Formula, Space group, Theory, Average volume per atom [Å3/atom], experiment
FeCoB2, P21/m, PET-OMat-S (machine-learned potential), 7.8, -
Hf6ZrInN8, "Fm-3m, No. 225", PET-OMAD-S (machine-learned potential), 11.6, -
BiSbSn2O7, "Imma, No. 74", SevenNet-0 (machine-learned potential), 13.8, -
ScSbSeTe2, "R3m, No. 160", PBE+D3(BJ), 27.7, -
distrontium cuprate (Sr2CuO3), "Immm, No. 71", GGA-PBEsol, 14.3, volume = 14.54 Å³/atom (diffraction)
NaGaSe2, I4/mcm, PET-MAD-S 1.6 (machine-learned potential), 23.1, -
Ti3Nb2C2N3, "Imm2, No. 44", GGA-PBEsol, 10.0, -
chromium(II) fluoride (CrF2), "P21/c, No. 14", GGA-PBE, 13.8, volume = 12.96 Å³/atom (diffraction)